Calculations on Zr2TiN4 (space group Pnma) with r²SCAN yield a ΔEf of -1.7 eV atom⁻¹.
With r²SCAN, we obtain for MnTh2N3 (space group Immm) an incompressibility of 202 GPa.
With r²SCAN, we obtain for MgFe2Ir4Al (space group I41/amd) an average volume per atom of 14 Å³ per atom.
With r²SCAN, we obtain for SrMg2Ge (space group P4/nmm) a ΔEf of -0.5 eV atom⁻¹.
With r²SCAN+U, we obtain for Cu2GeO4 (space group C2/m) a maximum local magnetic moment of 0.67 μ_B, a magnetic polarization J of 0.00 T and a FM stabilisation energy against the most favourable competing order of -103 meV per magnetic atom. Experiment gives Cu2GeO4 (I41/amd) an ordered moment of 0.89 μB (for Cu, 2 K, neutron powder diffraction).
Calculations on Mn3TaN4 (space group P-43m) with r²SCAN yield an elastic shear modulus of 53 GPa and an E of 142 GPa.
With r²SCAN, we obtain for Ti6CuGa (space group P3m1) a ΔEf of -0.1 eV atom⁻¹.
With r²SCAN, we obtain for NbAuSn2 (space group P1) a ΔEf of -0.1 eV atom⁻¹.
Calculations on Mg2ScV3N6 (space group C2/m) (double counting: fixed, bands: pbesol, kelvin: 600) with PBEsol+DMFT at 600 K with a fixed double counting yield a magnetic-ion character at the poorer band edge in DMFT, set to 0 if gapless or if a wide band determines the gap of 0.00 %.
Calculations on ZrMo2O7 (space group P-1) with r²SCAN+rVV10 yield a net magnetization of 0.0 Bohr magnetons per atom.
With r²SCAN, we obtain for the (31-1) surface of Sr2DyOsO6 (space group C2/m) a surface formation energy of 1.4 J m⁻².
Calculations on ZnNbF6 (space group P21/c) with r²SCAN (remark: the magnetic order is undecided) yield a maximum local magnetic moment of 0.51 μ_B, a magnetic polarization J of 0.00 T and a FM stabilisation energy against the most favourable competing order of 0.0 meV per magnetic atom.